Calculated properties

1. TaAl<sub>2</sub> (space group Fddd, no. 70): HSE average DOS within approximately ±0.2 eV of the Fermi level 0.680 states/eV per atom, energy per atom referenced to the P6422 structure -22.68 meV atom⁻¹
2. Ga4SbBi3 (space group R3m): optB88-vdW average DOS within approximately ±0.2 eV of the Fermi level 0.074 states/eV per atom
3. NbAu2 (space group P6/mmm), +3% biaxial strain in the (0001) plane, other dimensions held: r²SCAN average DOS within approximately ±0.2 eV of the Fermi level 0.307 states/eV per atom, energy difference ΔE with respect to the unstrained lattice 41.06 meV atom⁻¹, average in-plane stress (tensile positive) 11.87 GPa
4. Cd<sub>4</sub>SnTe<sub>5</sub> (space group I4/mmm, no. 139): AM05 average DOS within approximately ±0.2 eV of the Fermi level 0.311 states/eV per atom
5. Pt<sub>2</sub>PdNi<sub>3</sub> (space group P2/m, no. 10): OFR2 average DOS within approximately ±0.2 eV of the Fermi level 1.337 states/eV per atom, degree of spin polarisation around E<sub>F</sub> -58.42 %, largest atomic spin magnetic moment 0.770 Bohr magnetons
6. RuCo<sub>7</sub> (space group P-6m2, no. 187): HISS average DOS within approximately ±0.2 eV of the Fermi level 0.203 states/eV per atom, degree of spin polarisation around E<sub>F</sub> -17.55 %, largest atomic spin magnetic moment 2.138 Bohr magnetons
7. LuHfZr2N4 (space group P2/m): GGA-PBEsol average DOS within approximately ±0.2 eV of the Fermi level 0.272 states/eV per atom, VRH shear modulus G 169.5 GPa, aggregate Young's modulus Y (VRH) 415.6 GPa, isotropic Poisson ratio (VRH) 0.226, longitudinal sound velocity v<sub>l</sub> (polycrystalline) 6.812 km/s, polycrystalline shear wave velocity 4.054 km/s
8. Rh2Ga2Sn (space group P-3m1): SG4 average DOS within approximately ±0.2 eV of the Fermi level 0.532 states/eV per atom
9. Fe<sub>3</sub>Sn<sub>2</sub> (space group R-3m, no. 166), +3% [0001] uniaxial strain, lateral dimensions fixed: GGA-PBEsol average DOS within approximately ±0.2 eV of the Fermi level 0.530 states/eV per atom, degree of spin polarisation around E<sub>F</sub> 7.43 %, largest atomic spin magnetic moment 2.086 Bohr magnetons, energy difference ΔE with respect to the unstrained lattice 7.487 meV atom⁻¹, uniaxial stress (+ tensile, − compressive) 5.424 GPa [observed: unstrained Fe3Sn2 (R-3m): ordered moment 2.1 μB (single crystal, for Fe, 5 K, saturation magnetization per Fe)]
10. Ba<sub>2</sub>NiCuAs<sub>2</sub> (space group P-6m2, no. 187): r²SCAN average DOS within approximately ±0.2 eV of the Fermi level 0.516 states/eV per atom
11. CrRu<sub>3</sub> (space group Pm-3m, no. 221): LAK average DOS within approximately ±0.2 eV of the Fermi level 1.042 states/eV per atom, ⟨v<sub>F</sub>⟩ 4.549 10⁵ m/s
12. HfH<sub>4</sub> (space group C2/c, no. 15), pressure: 2 GPa: r²SCAN+D3(BJ) average DOS within approximately ±0.2 eV of the Fermi level 0.046 states/eV per atom
13. NpCuSbO (space group P4/nmm, no. 129): GGA-PBEsol average DOS within approximately ±0.2 eV of the Fermi level 1.516 states/eV per atom, degree of spin polarisation around E<sub>F</sub> 87.82 %, largest atomic spin magnetic moment 3.443 Bohr magnetons
14. Cr<sub>5</sub>Co (space group Cmmm, no. 65): GGA-PBEsol (remark: not the ground state) average DOS within approximately ±0.2 eV of the Fermi level 1.005 states/eV per atom, degree of spin polarisation around E<sub>F</sub> 14.02 %, largest atomic spin magnetic moment 1.201 Bohr magnetons
15. RhPd<sub>8</sub> (space group I4/mmm, no. 139), ε<sub>biax</sub> = +0.75% in the (001) plane: SCAN average DOS within approximately ±0.2 eV of the Fermi level 2.080 states/eV per atom
16. HfPdAg (space group I4mm, no. 107), uniaxial [110] strain of +0.5%: r²SCAN+rVV10 average DOS within approximately ±0.2 eV of the Fermi level 0.340 states/eV per atom, ⟨v<sub>F</sub>⟩ 5.693 10⁵ m/s
17. anti-ThCr2Si2-type Dy<sub>2</sub>BiO<sub>2</sub>, pressure: 2.5 GPa: HSE average DOS within approximately ±0.2 eV of the Fermi level 0.094 states/eV per atom, degree of spin polarisation around E<sub>F</sub> 1.51 %, largest atomic spin magnetic moment 4.913 Bohr magnetons
18. AuAl (space group P2<sub>1</sub>/m, no. 11), uniaxial [001] strain of +0.5%: GGA-PBEsol average DOS within approximately ±0.2 eV of the Fermi level 0.231 states/eV per atom, energy difference ΔE with respect to the unstrained lattice 0.198 meV atom⁻¹, uniaxial stress (+ tensile, − compressive) 0.768 GPa
19. MnAl<sub>6</sub>Si<sub>2</sub> (space group P-62m, no. 189): r²SCAN+rVV10 average DOS within approximately ±0.2 eV of the Fermi level 0.282 states/eV per atom
20. Fe<sub>5</sub>Co<sub>2</sub>Ni (space group F222, no. 22): MN15-L average DOS within approximately ±0.2 eV of the Fermi level 0.714 states/eV per atom, degree of spin polarisation around E<sub>F</sub> -67.25 %, largest atomic spin magnetic moment 2.941 Bohr magnetons
21. CoNiGeSi (space group Pm, no. 6), +1% (001) biaxial strain, out-of-plane dimension fixed: LDA average DOS within approximately ±0.2 eV of the Fermi level 0.361 states/eV per atom
22. Ag8Ge (space group I4/mmm), on the lattice of Pd8Ge: r²SCAN average DOS within approximately ±0.2 eV of the Fermi level 0.227 states/eV per atom, VRH shear modulus G 49.01 GPa, aggregate Young's modulus Y (VRH) 137.0 GPa, C<sub>11</sub> 322.7 GPa, C<sub>12</sub> 143.9 GPa, C<sub>13</sub> 205.7 GPa
23. Zr<sub>4</sub>NiGaN<sub>2</sub> (space group P-6m2, no. 187): SOGGA average DOS within approximately ±0.2 eV of the Fermi level 0.671 states/eV per atom
24. SrNiPdSi (space group P-6m2): GGA-PBEsol average DOS within approximately ±0.2 eV of the Fermi level 0.551 states/eV per atom, energy per atom referenced to the R3m structure -1.25 meV atom⁻¹
25. Hf<sub>4</sub>Co<sub>2</sub>Cu (space group R-3m, no. 166): r²SCAN average DOS within approximately ±0.2 eV of the Fermi level 0.889 states/eV per atom
26. MgRuIn (space group Amm2, no. 38): vdW-DF-cx average DOS within approximately ±0.2 eV of the Fermi level 0.437 states/eV per atom
27. Ag<sub>2</sub>AuSn (space group P3m1, no. 156), in the unit cell of Ag<sub>2</sub>CuSn: r²SCAN average DOS within approximately ±0.2 eV of the Fermi level 0.325 states/eV per atom
28. cubic Mn<sub>3</sub>Ga (space group Fm-3m, no. 225): GGA-PBEsol average DOS within approximately ±0.2 eV of the Fermi level 1.099 states/eV per atom, ⟨v<sub>F</sub>⟩ 1.501 10⁵ m/s, largest atomic spin magnetic moment 2.512 Bohr magnetons [observed: Mn3Ga (I4/mmm): ordered moment 3 μB (powder, for Mn, neutron diffraction)]
29. Fe7Pt (space group Pmmm), on the lattice of Fe7Ni: r²SCAN average DOS within approximately ±0.2 eV of the Fermi level 0.405 states/eV per atom, degree of spin polarisation around E<sub>F</sub> -37.81 %, VRH shear modulus G 91.11 GPa, aggregate Young's modulus Y (VRH) 243.6 GPa, largest atomic spin magnetic moment 3.002 Bohr magnetons, isotropic Poisson ratio (VRH) 0.337
30. Pt<sub>2</sub>Zn (space group P6<sub>3</sub>/mmc, no. 194): r²SCAN average DOS within approximately ±0.2 eV of the Fermi level 0.687 states/eV per atom
31. LuGa2 (space group P6/mmm): r²SCAN average DOS within approximately ±0.2 eV of the Fermi level 0.322 states/eV per atom, ⟨v<sub>F</sub>⟩ 7.896 10⁵ m/s
32. LaScP<sub>2</sub> (space group R-3m, no. 166), in the unit cell of LaYP<sub>2</sub>: rMS-RPBEl average DOS within approximately ±0.2 eV of the Fermi level 0.069 states/eV per atom